Calculated properties

Formula	Symmetry	System	Functional	Remark	Result	experimental value
cubic titanium disulphide	-	-2.25% biaxial strain parallel to (110)	DFT (LDA)	-	volume 17.4 Å³ per atom	unstrained TiS2 (C2/m): volume 39.12 Å³/atom (diffraction)
tetragonal V₄Al₃	I4/mmm, #139	-	DFT (r2SCAN)	-	calculated band gap E_g 0.00 eV	-
tetragonal YTiInAl	P4mm, #99	-	hybrid DFT (HSE06)	not the ground state	electronic density of states near the Fermi level (within about 0.2 eV) 0.329 states/eV per atom; spin polarization near the Fermi level -4.47 %; largest on-site spin moment 1.302 Bohr magnetons	-
orthorhombic TiZnNi₆	Cmmm, #65	at the lattice parameters of ZrTiNi₆	SevenNet-0 (machine-learned potential)	-	lowest zone-centre optic mode frequency (negative when imaginary) 90.71 cm^-1	-
tetragonal Ca₃Ag₂Al	P4/mmm, #123	-	DFT-PBEsol	-	formation enthalpy -0.26 eV atom⁻¹	-
monoclinic PbCdSn₂Te₄	P2/m, #10	-2.4% axial strain in the [001] direction	hybrid DFT (HSE06)	-	calculated band gap E_g 0.00 eV	-
cubic Mo₃Ir	Pm3̄n, #223	-	DFT (LDA)	-	lowest zone-centre optic mode frequency (negative when imaginary) 89.41 cm^-1	-
Ag3GeS4	I-42m	-	r²SCAN+SOC	-	volume 22.4 Å³ per atom	-
hexagonal CaNi₃Al₂	P6/mmm, #191	-	vdW-DF3-opt1	-	C44 73.52 GPa; VRH Poisson's ratio 0.250; polycrystalline longitudinal sound velocity 6.409 km/s; transverse acoustic velocity v_T in polycrystalline form 3.700 km/s; θ_D from elastic constants 499.1 K	-
rhombohedral perovskite lanthanum gallium oxide	-	-	r²SCAN+D3(BJ)	-	low-frequency dielectric constant 29.2	LaGaO3 (orthorhombic perovskite, Pnma): static permittivity 26
trigonal SrAl₂SiSn	P3m1, #156	-	DFT-PBEsol	-	calculated band gap E_g 0.00 eV	-
orthorhombic TaCo₂Al₂	Fmmm, #69	-	DFT (r2SCAN)	-	volume 13.5 Å³ per atom	-
rhombohedral Zn₂SiGeSe₆	R3, #146	-0.75% axial strain in the [0001] direction	HSE06+D3(BJ)	without LO-TO splitting	maximum zone-center phonon frequency (no LO-TO splitting) 382 cm^-1	-
tetragonal Hf₂Ge	I4/mcm, #140	-1% axial strain in the [110] direction	optB88-vdW	-	volume 19.5 Å³ per atom	-
tetragonal lead monoselenide	I4/mmm, #139	-	rVV10	-	formation enthalpy -0.58 eV atom⁻¹	PbSe (clausthalite, Fm-3m): formation enthalpy -103.2 kJ/mol, or -0.53472 eV/atom (298 K)
monoclinic BaSrSn₂Te₄	P2/m, #10	-	PET-OMat-S (machine-learned potential)	-	isotropic shear modulus μ (Hill approximation) 19.47 GPa; E_VRH 49.09 GPa; VRH Poisson's ratio 0.261; polycrystalline longitudinal sound velocity 3.340 km/s; transverse acoustic velocity v_T in polycrystalline form 1.899 km/s; θ_D from elastic constants 187.9 K	-
m-hafnium(IV) oxide	-	+1% biaxial strain parallel to (010)	DFT-PBEsol	-	lowest zone-centre optic mode frequency (negative when imaginary) 106.6 cm^-1; isotropic average of the lattice thermal conductivity tensor at 300 K 11.57 W/m-K; direction-averaged lattice contribution to the thermal conductivity at 300 K with every element isotopically pure 11.61 W/m-K	unstrained HfO2 (monoclinic, P21/c): thermal conductivity 1.14 W/(m K)
BeZnGe2As4	I-42m	-	PBEsol+D3(BJ)	doubtful: it includes the strain energy of another functional's geometry	formation enthalpy -0.08 eV atom⁻¹	-
monoclinic Sr₂IrCd	Cm, #8	-	MACE-MPA-0 (machine-learned potential)	-	formation enthalpy -0.16 eV atom⁻¹	-
TaPdAl	I4mm	-	DFT-PBEsol	-	volume 15.2 Å³ per atom	-
indium monoantimonide	-	+4.5% biaxial strain parallel to (111)	PET-OMat-S (machine-learned potential)	-	isotropic average of the lattice thermal conductivity tensor at 300 K 7.635 W/m-K; 300 K lattice thermal conductivity (LTC) transverse to the c axis 7.835 W/m-K; lattice contribution to the c-axis thermal conductivity at 300 K 7.235 W/m-K; direction-averaged lattice contribution to the thermal conductivity at 300 K with every element isotopically pure 7.662 W/m-K	unstrained InSb (F-43m): thermal conductivity 0.17 W/(cm K) (273 K), thermal conductivity 20 W/(m K) (300 K); unstrained InSb (sphalerite, F-43m): thermal conductivity 16 W/(m K) (300 K)
B2 rhodium aluminide	Pm3̄m, #221	+2% axial strain in the [110] direction	hybrid DFT (HSE06)	-	electronic density of states near the Fermi level (within about 0.2 eV) 0.179 states/eV per atom; Fermi velocity averaged over the Fermi surface 7.793 10⁵ m/s; strain energy 4.744 meV/atom; axial stress under uniaxial loading (tensile positive) 5.927 GPa	-
tetragonal Ca₄PTe₂Cl	I4/mmm, #139	-	BLYP	-	average ε_∞ 5.836; polarization-averaged long-wavelength refractive index 2.416; optical anisotropy Δn (n_e − n_o) -0.012	-
monoclinic HgPO₂I	P2₁/m, #11	-	rVV10	doubtful: it relaxed to a cell whose proportions differ from the given one's by over 8%	formation enthalpy -0.98 eV atom⁻¹	-